[hybrid DFT (HSE06)] Pb4Cd3S7 in Cm, neutral Cd vacancy (site 3 of 3), 42-atom cell (remark: doubtful: the k-mesh, or the interpolation on it, may be too coarse): computed largest energy gap near the Fermi level = 1.460 eV
[B3LYP] CaMn2NAs in Cmcm, neutral interstitial Ca, 30-atom cell: computed largest energy gap near the Fermi level = 0.847 eV, computed HOMO-LUMO gap = 0.615 eV, net spin magnetic moment per cell = 0.000 μB, largest on-site spin moment = 3.541 μB
[CAM-B3LYP] CaInVF6 in P312, neutral F vacancy, 27-atom cell (remark: doubtful): computed largest energy gap near the Fermi level = 3.872 eV
[DFT (PBEsol)] Cd4Al6O12S in I-43m, neutral O vacancy, 46-atom cell: computed largest energy gap near the Fermi level = 2.116 eV, computed HOMO-LUMO gap = 2.116 eV
[N12] copper indium ditelluride in I-42d, Hf at the In position, 1 in 8 (remark: doubtful: the moment doesn't fit the electron count, so bands are partly filled on this k-mesh): computed largest energy gap near the Fermi level = 0.314 eV, computed HOMO-LUMO gap = 0.000 eV [experiment: undoped CuInTe2 (I-42d): band gap 0.95 eV]
[hybrid DFT (HSE06)] Cd3O2S in Cc, As at the S position, 1 in 6: computed largest energy gap near the Fermi level = 0.695 eV, computed HOMO-LUMO gap = 0.695 eV, net spin magnetic moment per cell = 1 μB, largest on-site spin moment = 0.404 μB
[hybrid DFT (HSE06)] ordered Hg0.75Zn0.25Te in Amm2, neutral interstitial Hg, 32-atom cell: computed largest energy gap near the Fermi level = 0.358 eV, computed HOMO-LUMO gap = 0.358 eV
[PBEsol0] Ga4Al4N7P in Pm, neutral Al-on-Ga antisite (site 4 of 4), 32-atom cell: computed largest energy gap near the Fermi level = 1.446 eV, computed HOMO-LUMO gap = 1.446 eV
[SCAN+rVV10] GaSeS in P1, neutral S vacancy (3-fold site), 36-atom cell: computed largest energy gap near the Fermi level = 1.078 eV, computed HOMO-LUMO gap = 1.078 eV
[hybrid DFT (HSE06)] delafossite copper(I) gallium oxide, Re at the Ga position, 7.69% Re (remark: doubtful): computed largest energy gap near the Fermi level = 0.728 eV [experiment: undoped CuGaO2 (R-3m): band gap 2.55 eV (powder, optical absorption)]
[hybrid DFT (HSE06)] stannite copper cadmium germanium selenide in I-42m, Sn at the Ge position, 1 in 8: computed largest energy gap near the Fermi level = 0.867 eV, computed HOMO-LUMO gap = 0.867 eV [experiment: undoped Cu2CdGeSe4 (tetragonal stannite, I-42m): band gap 1.2 eV (single crystal, 300 K, optical absorption)]
[HSE03] tetragonal silicon(IV) sulfide, Zn at the Si position, 1 in 8: computed largest energy gap near the Fermi level = 3.413 eV, computed HOMO-LUMO gap = 0.000 eV, net spin magnetic moment per cell = 2 μB, largest on-site spin moment = 0.250 μB
[r²SCANh] SrFeO6I in P312, neutral O vacancy, 27-atom cell (remark: not the ground state): computed largest energy gap near the Fermi level = 2.377 eV, computed HOMO-LUMO gap = 2.377 eV, net spin magnetic moment per cell = 15 μB, largest on-site spin moment = 4.097 μB
[hybrid DFT (HSE06)] magnesium dicarbide in P4_2/mnm, In at the Mg position, 1 in 16 (remark: doubtful: the cell's symmetry or starting geometry may have kept it from a lower structure): computed largest energy gap near the Fermi level = 3.525 eV, computed HOMO-LUMO gap = 0.000 eV
[DFT (r2SCAN)] AgZn2GaSe4 in Pm, Ge at the Ga position, 1 in 4: computed largest energy gap near the Fermi level = 0.637 eV, computed HOMO-LUMO gap = 0.000 eV
[HSE03] LiSnBr3, neutral Sn vacancy in a sheet, 20-atom cell (remark: doubtful): computed largest energy gap near the Fermi level = 1.651 eV
[r²SCAN+rVV10] PbReF6 in R-3, neutral Re interstitial, 32-atom cell (remark: doubtful): computed largest energy gap near the Fermi level = 1.229 eV, computed HOMO-LUMO gap = 1.229 eV
[hybrid DFT (HSE06)] K2FeC4O4 in Fddd, Rh at the Fe position, 1 in 4: computed largest energy gap near the Fermi level = 2.778 eV, computed HOMO-LUMO gap = 0.000 eV, net spin magnetic moment per cell = 1 μB, largest on-site spin moment = 0.082 μB
[DFT (r2SCAN)] GaSF, sheet: computed largest energy gap near the Fermi level = 4.086 eV, computed HOMO-LUMO gap = 4.086 eV
[hybrid DFT (HSE06)] NbVCo2Ge2 in Pm, Ir at the Co position (site 1 of 8), 1 in 16: computed largest energy gap near the Fermi level = 1.472 eV, computed HOMO-LUMO gap = 1.472 eV
[M05] Hg2Zn2S3Se in Pm, neutral S vacancy (site 3 of 3), 32-atom cell: computed largest energy gap near the Fermi level = 3.085 eV, computed HOMO-LUMO gap = 3.085 eV
[DFT (PBEsol)] γ-lead tetragermanate, Al at the Ge position (site 3 of 3), 1 in 8: computed largest energy gap near the Fermi level = 3.583 eV, computed HOMO-LUMO gap = 0.000 eV
[HSEsol] Zn2V3O8 in C2/m, Nb at the vanadium position (site 1 of 2), 1 in 6: computed largest energy gap near the Fermi level = 1.894 eV, computed HOMO-LUMO gap = 1.894 eV, net spin magnetic moment per cell = 2 μB, largest on-site spin moment = 1.609 μB
[r²SCANh] CsCr5S8 in C2/m, neutral He interstitial, 28-atom cell (remark: not the ground state): computed largest energy gap near the Fermi level = 1.688 eV, computed HOMO-LUMO gap = 1.688 eV, net spin magnetic moment per cell = 30 μB, largest on-site spin moment = 2.978 μB
[GFN1-xTB (tight binding)] GeSi13 in R3, neutral H interstitial, 28-atom cell: computed largest energy gap near the Fermi level = 0.380 eV, computed HOMO-LUMO gap = 0.000 eV
[PBEsol+D3(BJ)] RbBeCl3 in Cmc21, neutral F interstitial, 30-atom cell: computed largest energy gap near the Fermi level = 4.456 eV, computed HOMO-LUMO gap = 0.718 eV
[WC] Sr3Ga3Ge2TaO14 in P321, neutral Sr vacancy, 46-atom cell: computed largest energy gap near the Fermi level = 3.325 eV, computed HOMO-LUMO gap = 0.033 eV
[PBEsol0] Ca2SbAt in R-3m: computed largest energy gap near the Fermi level = 2.251 eV, computed HOMO-LUMO gap = 2.251 eV
[DD-r²SCANH] LaY3Sc4O12 in Pm, Pb at the Sc position (site 2 of 2), 1 in 8: computed largest energy gap near the Fermi level = 2.172 eV, computed HOMO-LUMO gap = 1.568 eV, net spin magnetic moment per cell = 1 μB, largest on-site spin moment = 0.226 μB
[hybrid DFT (HSE06)] RbCrO3Cl in P21/c: computed largest energy gap near the Fermi level = 4.237 eV, computed HOMO-LUMO gap = 4.237 eV
[hybrid DFT (HSE06)] NaTlCdTe2 in C2/m, Li at the Cd position, 1 in 6: computed largest energy gap near the Fermi level = 1.634 eV, computed HOMO-LUMO gap = 0.000 eV
[DD-RSH-CAM] dimagnesium silicate in Fd-3m, H at the O position, 1 in 32: computed largest energy gap near the Fermi level = 5.481 eV, computed HOMO-LUMO gap = 3.637 eV, net spin magnetic moment per cell = 1 μB, largest on-site spin moment = 0.047 μB [experiment: undoped Mg2SiO4 (forsterite, Pnma): band gap 8.7 eV (300 K, normal-incidence specular reflectance)]